According to PET-OMat-S (machine-learned potential), In$_{4}$AlSb$_{5}$ (space group #8) has a cell volume per atom of 35.2 Å^3/atom.

At the DFT-PBE level, scandium aluminate (ScAlO$_{3}$) (space group #161) (+1% biaxial strain in the (0001) plane) shows a cell volume per atom of 10.2 Å^3/atom. When unstrained ScAlO3 (Pnma) is measured, the volume is 9.30 Å³/atom (293 K, diffraction).

According to DFT-PBE, HfZrSi$_{2}$O$_{8}$ (space group #119) has a cell volume per atom of 11.2 Å^3/atom.

According to DFT-PBEsol, MoTiN$_{2}$ (space group #123) has a cell volume per atom of 9.6 Å^3/atom.

At the PBE+D3(BJ) level, Mo$_{2}$Se$_{3}$Te (space group #25) (-2.25% biaxial strain in the (010) plane) shows a cell volume per atom of 20.2 Å^3/atom.

At the DFT-PBEsol level, InAlSe$_{3}$ (space group #8) shows a cell volume per atom of 24.0 Å^3/atom.

At the DFT (r2SCAN) level, β-cobalt shows a cell volume per atom of 10.9 Å^3/atom. Experiment gives it a volume of 11.13 Å³/atom (diffraction).

At the DFT-PBEsol level, SnWO$_{5}$ (space group #6) (+1.5% biaxial strain in the (001) plane) shows a cell volume per atom of 14.0 Å^3/atom.

According to DFT (LDA), Heusler LiPd$_{2}$Ge (space group #225) has a cell volume per atom of 13.0 Å^3/atom.

According to DFT-PBEsol, B2 ruthenium aluminide (space group #221) has a cell volume per atom of 13.2 Å^3/atom. As measured, it has a volume of 13.39 Å³/atom (diffraction).

At the PET-OMat-S (machine-learned potential) level, Sr2TiSnO6 (space group Fm-3m) (-1.6% uniaxial strain along [110]) shows a cell volume per atom of 13.0 Å^3/atom.

At the DFT (LDA) level, PbZnSSe (space group #156) shows a cell volume per atom of 27.4 Å^3/atom.

At the MACE-MPA-0 (machine-learned potential) level, barium tungstate (BaWO$_{4}$) (space group #141) shows a cell volume per atom of 20.2 Å^3/atom.

At the DFT-PBEsol level, antifluorite Rh$_{2}$As shows a cell volume per atom of 15.3 Å^3/atom.

At the DFT-PBEsol level, sodium bismuth sulfide (NaBiS$_{2}$) (space group #166) shows a cell volume per atom of 23.5 Å^3/atom.

According to PBE+U, Mg$_{3}$VRhO$_{6}$ (space group #167) has a cell volume per atom of 11.6 Å^3/atom.